When unstrained ZrC (Fm-3m) is measured, the volume is 12.98 Å³/atom (298 K, diffraction). Within PET-MAD-S 1.6 (machine-learned potential), B1 zirconium(IV) carbide (+3% uniaxial strain along [001]) is found to have a volume of 13.4 A^3/atom.

Cs6OBr4 (R-3c) was studied in LDA, where its theoretical smallest direct gap equals 2.161 eV.

tetragonal YMnBi$_{2}$ (I4/mmm) (+4.5% biaxial strain in the (100) plane) was studied in MACE-MPA-0 (machine-learned potential), where its volume equals 27.0 A^3/atom.

As measured, CuScO2 (3-layer polytype, R-3m) has an optical gap of 3.88 eV (powder, UV-vis absorption spectra). 2H-copper scandium oxide (P6$_{3}$/mmc) was studied in GLLB-SC, where its theoretical energy gap equals 4.48 eV.